formula & symmetry & system & method & V/N [Å^3/atom] & experiment \\
\hline
monoclinic WSiC$_2$ & Pm & uniaxial [010] strain of +1% & SevenNet-l3i5 (machine-learned potential) & 12 & - \\
monoclinic TiMgSe$_3$ & Cm & - & LDA & 22 & - \\
orthorhombic ordered Sn$_{0.5}$Si$_{0.5}$O$_2$ & Cmmm & under biaxial strain of +1% in the (010) plane & rigid-ion Morse (force field) & 10 & - \\
wurtzite indium(III) antimonide & P6$_3$mc & - & PET-OMat-S (machine-learned potential) & 37 & InSb (F-43m): volume 33.85 Å³/atom (diffraction) \\
monoclinic Ge$_3$Si$_3$C & Cm & uniaxial [001] strain of -2% & PET-MAD-S 1.6 (machine-learned potential) & 18 & - \\
trigonal Al$_2$BN$_3$ & P3m1 & P = 4 GPa & GGA-PBEsol & 9 & - \\
In3AlN4 & C2/m & - & GFN1-xTB (tight binding) & 13 & - \\
demicheleite-(Cl) (bismuth sulfide chloride) & Pnma & under biaxial strain of +1% in the (001) plane & PBE+D3(BJ) & 25 & unstrained BiSCl (Pnma): volume 25.79 Å³/atom (diffraction) \\
pyrophanite (manganese(II) titanate) & R$\bar{3}$ & under biaxial strain of -3% in the (0001) plane & rigid-ion Morse (force field) & 11 & unstrained MnTiO3 (R-3): volume 10.89 Å³/atom (diffraction) \\
MoPt2Si3 & Pmc21 & - & PET-OMat-S (machine-learned potential) & 15 & volume 14.57 Å³/atom (293 K, diffraction) \\
monoclinic ordered NbAs$_{0.25}$P$_{0.75}$ & C2 & - & GGA-PBE & 16 & - \\
rock-salt lanthanum monoselenide & Fm$\bar{3}$m & - & PET-MAD-S 1.6 (machine-learned potential) & 28 & volume 27.60 Å³/atom (diffraction) \\
Sc3InN4 & C2/m & -1.5% biaxial strain in the (001) plane & PET-OMAD-S+D3(BJ) (machine-learned potential) & 11 & - \\
orthorhombic SnTiPb$_2$O$_6$ & Pmm2 & uniaxial [100] strain of +1% & MACE-MPA-0 (machine-learned potential) & 14 & - \\
orthorhombic ordered InAs$_{0.5}$Sb$_{0.5}$ & C222 & uniaxial [100] strain of -1.5% & GGA-PBEsol & 24 & - \\
Hf2TiN2O & I4/mmm & - & SevenNet-l3i5 (machine-learned potential) & 11 & - \\
cubic SnZrBa$_2$O$_6$ & Fm$\bar{3}$m & - & PBEsol+U & 14 & - \\
rhombohedral ordered GeS$_{0.5}$Se$_{0.5}$ & R$\bar{3}$m & - & rev-vdW-DF2 & 22 & - \\
monoclinic ordered GaP$_{0.5}$As$_{0.5}$ & Cm & uniaxial [100] strain of -1.5% & CHGNet 0.3.0+D3(BJ) (machine-learned potential) & 21 & - \\
cubic BiZrBaNaO$_6$ & F$\bar{4}$3m & - & LDA & 14 & - \\
tetragonal Ti$_2$FeKO$_6$ & P4/mmm & - & GGA-PBE & 12 & - \\
1T-SnSe2 & P-3m1 & -2.25% uniaxial strain along [1-100] & LDA & 24 & unstrained SnSe2 (P-3m1): volume 25.74 Å³/atom (diffraction) \\
orthorhombic AlB$_5$P$_6$ & Amm2 & P = 0.5 GPa & PBE+D3(BJ) & 16 & - \\
LaAsO4 & I41/amd & at 16 GPa & PET-OMat-S+D3(BJ) (machine-learned potential) & 14 & - \\